V2Co (Fm-3m) / PET-OMat-S (machine-learned potential) / volume: 14.2 Å³ per atom
Ti5PbBa4O15 (P4/mmm), uniaxial [110] strain of -1% / r²SCAN / volume: 12.6 Å³ per atom
cubic gallium(III) arsenide / PBE+D3 / volume: 23.7 Å³ per atom; vs expt.: volume = 22.59 Å³/atom (diffraction)
Cu7Ag2NiPt2 (Pmmm), at a pressure of 12 GPa / MACE-MPA-0 (machine-learned potential) / volume: 12.6 Å³ per atom
AuNi4Co2Fe (Pmm2), biaxially strained by +1% in the (100) plane / PBEsol / volume: 11.4 Å³ per atom
BAl3As4 (Amm2) / PBEsol / volume: 20.5 Å³ per atom
MgPb3O4 (P4/mmm) / r²SCAN / volume: 17.7 Å³ per atom
ordered MoSi0.5Ge1.5 (Pm), at a pressure of 10 GPa / PW91 / volume: 15.0 Å³ per atom